DFT results

When SrAgSeH (P4/nmm) is calculated with PBE, the enthalpy of formation is -0.8 eV/atom.
When Sn2SiGeO8 (#59) is calculated with LAK, the hole effective mass (harmonic mean over directions) is 1.458 m0.
We ran PBEsol on Ti2HfCN2 (#156) (-4.5% biaxial strain in the (11-20) plane) and found that its strain perpendicular to the (11-20) plane is 2.967 %.
When RuPtGeSi (P4mm) is calculated with revTPSS (remark: doubtful: it includes the strain energy of another functional's geometry), the enthalpy of formation is -0.4 eV/atom.
When C54 titanium disilicide is calculated with r2SCAN, the electronic density of states near the Fermi level (within about 0.2 eV) is 0.342 states/eV per atom and the melting temperature is 1746 K. Experiment gives it a melting point of 1500 °C (C54).
When HfPtGe2 (#31) (-1% biaxial strain in the (001) plane) is calculated with r2SCAN, the volume is 18 Å3/atom.
We ran MACE-MPA-0+D3(BJ) (machine-learned potential) on 2H-WSSe and found that its volume is 19 Å3/atom.
When TaNbP2 (#25) is calculated with LAK, the electronic density of states near the Fermi level (within about 0.2 eV) is 0.155 states/eV per atom.
We ran MACE-MPA-0 (machine-learned potential) on Co2Ag3Cu11 (#156) (-2.4% uniaxial strain along [0001]) and found that its E(ε) − E(0) is 4.195 meV atom⁻¹ and its tension-positive uniaxial stress is -4.264 GPa.
When Ti4GaAl3 (Pmmm) (+1.5% biaxial strain in the (010) plane) is calculated with optB86b-vdW, the theoretical bandgap is 0.0 eV.
We ran PBE+U on Cs2In2Fe2O7 (#162) and found that its volume is 15 Å3/atom.
When silver (#225) (+1% uniaxial strain along [001]) is calculated with revPBE+D3(BJ), the volume is 17 Å3/atom. In the lab, unstrained Ag (Fm-3m) shows a volume of 17.06 Å³/atom (diffraction).
When corundum-type gallium oxide is calculated with PBE, the volume is 10 Å3/atom. Experimentally, Ga2O3 (C2/m) has a volume of 10.44 Å³/atom (273 K, diffraction).
When an isolated sheet of SnPtS2Se2 (+2% uniaxial strain in its plane, at right angles to a shortest lattice vector) is calculated with PBEsol, the hole effective mass (harmonic mean over directions) is 0.392 m0, the E(ε) − E(0) is 3.305 meV atom⁻¹ and the uniaxial stress as force per unit width (positive for tension) is 1.439 N/m.
We ran PBEsol on In3BSb2P2 (#35) (at 3 GPa) and found that its volume is 24 Å3/atom.
We ran PBE on MnFePtNi (#47) (+6.75% shear strain between [100] and [010]) and found that its electronic density of states near the Fermi level (within about 0.4 eV) is 0.893 states/eV per atom and its largest on-site spin moment is 3.087 Bohr magnetons.